Calculated properties

1. GaTi2 (space group #194): vdW-DF-cx lattice constant a 4.483 Å, lattice constant c 5.393 Å; vs experimental value: a = 4.514 Å (B8_2 (Ni2In type))
2. Hf3Si2 (space group #127): B3LYP lattice constant a 7.053 Å, lattice constant c 3.722 Å; vs experimental value: a = 7, c = 3.671 Å (U3Si2 type)
3. Heusler GaFeCo2: HSEsol lattice constant a 5.655 Å; vs experimental value: a = 5.741 Å (polycrystal, 295 K, powder X-ray diffraction)
4. wurtzite CdS: RPBE lattice constant a 4.254 Å, lattice constant c 6.919 Å; vs experimental value: a = 4.137, c = 6.716 Å (300 K)
5. antifluorite K2Te: rVV10 lattice constant a 8.144 Å; vs experimental value: a = 8.168 Å (antifluorite)
6. KAg11V4O16 (space group Pbca): HSE06+D3 lattice constant a 10.435 Å, lattice constant b 16.382 Å, lattice constant c 10.561 Å
7. Os2CsO6 (space group #227): B3LYP lattice constant a 10.238 Å; vs experimental value: a = 10.149 Å (β-pyrochlore)
8. hexagonal perovskite MgBa3Sb2O9: HSE06+D3 lattice constant a 5.783 Å, lattice constant c 14.290 Å; vs experimental value: a = 5.844, c = 14.409 Å (diffraction)
9. rutile-type RuO2: DFT (r2SCAN) lattice constant a 4.497 Å, lattice constant c 3.110 Å; vs experimental value: a = 4.492, c = 3.107 Å (diffraction)
10. MgCs2Ge3Se8 (space group #19): revPBE+D3 lattice constant a 7.638 Å, lattice constant b 12.400 Å, lattice constant c 17.731 Å; vs experimental value: a = 7.663, b = 12.724, c = 17.772 Å (293 K, diffraction, on the paper's own axes)
11. TaAgO3 (space group #161): hybrid DFT (HSE06) lattice constant a 5.532 Å, lattice constant c 13.760 Å; vs experimental value: a = 5.528, c = 13.716 Å (diffraction)
12. CaCu5-type LaNi5 (space group P6/mmm): rVV10 lattice constant a 5.036 Å, lattice constant c 4.007 Å; vs experimental value: a = 5.017, c = 3.982 Å
13. Ba3GeS5 (space group #62): DFT (r2SCAN) lattice constant a 12.113 Å, lattice constant b 9.599 Å; vs experimental value: a = 12.053, b = 9.55, c = 8.598 Å (296 K, diffraction, on the paper's own axes)
14. VErO4 (space group #141): DFT (PBEsol) lattice constant a 7.049 Å, lattice constant c 6.194 Å; vs experimental value: a = 7.101, c = 6.274 Å (X-ray powder diffraction)
15. triclinic WCuO4: r²SCAN+rVV10 lattice constant a 4.670 Å, lattice constant b 4.859 Å, lattice constant c 5.822 Å, cell angle α 88.04 degrees, cell angle β 83.06 degrees, cell angle γ 87.53 degrees; vs experimental value: a = 4.709, b = 5.845, c = 4.884 Å (triclinic cuproscheelite, powder x-ray diffraction, on the paper's own axes)
16. ScF3 (space group Pm-3m): optB88-vdW lattice constant a 4.042 Å; vs experimental value: a = 4.013 Å (300 K, diffraction)